Formula & Space group & Method & Result & measured \\
\hline
VMnSiO$_{5}$ & Cc & r2SCAN+U & net moment 0.75 μB per atom & - \\
CoBe4N & C2/m & DFT (r2SCAN) & energy of formation -0.39 eV per atom & - \\
TlK$_{2}$Cl$_{3}$ & Cmcm & r2SCAN+rVV10 & energy of formation -1.92 eV per atom & - \\
MgRb$_{2}$Cl$_{4}$ & I4/mmm & hybrid DFT (HSE06) & computed least direct gap 6.59 eV & - \\
ZnCu$_{3}$O$_{4}$ & Pc & DFT (r2SCAN) & energy of formation -0.91 eV per atom & - \\
LuW2B4 & Immm & DFT (r2SCAN) & density 13.38 g/cm³; energy above competing phases -3 meV/atom; cohesive energy 6.99 eV/atom; states at Fermi level 0.16 per eV per atom & - \\
Ru$_{3}$LuB$_{2}$ & P6/mmm & DFT (r2SCAN) & volume 12.9 Å³ per atom & volume = 12.88 Å³/atom (diffraction) \\
Pd$_{5}$Rh$_{4}$Ti$_{2}$Mg & P4/mmm & DFT (r2SCAN) & energy of formation -0.60 eV per atom & - \\
Sc3Co & C2/m & DFT (PBEsol) & density 4.13 g/cm³; states at Fermi level 1.18 per eV per atom & - \\
AgBa$_{2}$O$_{3}$ & Immm & hybrid DFT (HSE06) & net moment 0.00 μB per atom & - \\
Cu1 Rb1 Se4 Sm2 & Cmcm, #63 & DFT (PBE) & energy of formation -1.51 eV per atom & - \\
TaLiRb$_{2}$O$_{4}$ & Cmc2$_{1}$ & hybrid DFT (HSE06) & computed band gap 5.46 eV & - \\
Cu$_{4}$K$_{3}$F$_{13}$ & I4/mmm & DFT (r2SCAN) & net moment 0.00 μB per atom & - \\
Mg$_{3}$BaRbAs$_{3}$ & P4/nmm & hybrid DFT (HSE06) & computed band gap 1.40 eV & - \\
Ir$_{2}$Ca$_{2}$Si & Immm & DFT (r2SCAN) & net moment 0.00 μB per atom & - \\
Ag$_{2}$CaGeS$_{4}$ & I222 & DFT (r2SCAN) & energy of formation -0.82 eV per atom & - \\